Calculated properties

| formula | symmetry | functional | remark | result | observed |
|---|---|---|---|---|---|
| Hg3Bi2 | Pn-3m | r²SCAN | doubtful | density of states within about 0.2 eV of the Fermi level 0.509 states/eV per atom | - |
| V₂O₅ (divanadium pentoxide) | Pmm2, No. 25 | PBEsol | - | density of states within about 0.4 eV of the Fermi level 0.157 states/eV per atom | - |
| Ti4NbN5 | I4/m | PET-OMat-S (machine-learned potential) | - | bulk modulus 277 GPa | - |
| nevskite (bismuth monoselenide) | P3̄m1, No. 164 | PBE+D3(BJ) | - | volume 29 Å³ per atom | BiSe (Fm-3m): volume = 26.87 Å³/atom (diffraction) |